[r2SCAN+rVV10] KBaYWO6 (P42/mmc): bulk modulus B = 151 GPa
[r2SCAN] YSnGeSi6O (R-3m), (01-18)-oriented surface: surface formation energy = 1.26 J m⁻²
[r2SCAN+rVV10] Hg2GeSe4 (P-42m): volume = 27.4 A^3/atom [observed: Hg2GeSe4 (I-4): volume = 25.87 Å³/atom (150 K, diffraction)]
[r2SCAN+U+rVV10] LuCuO3 (P63cm): ΔHf = -2.25 eV per atom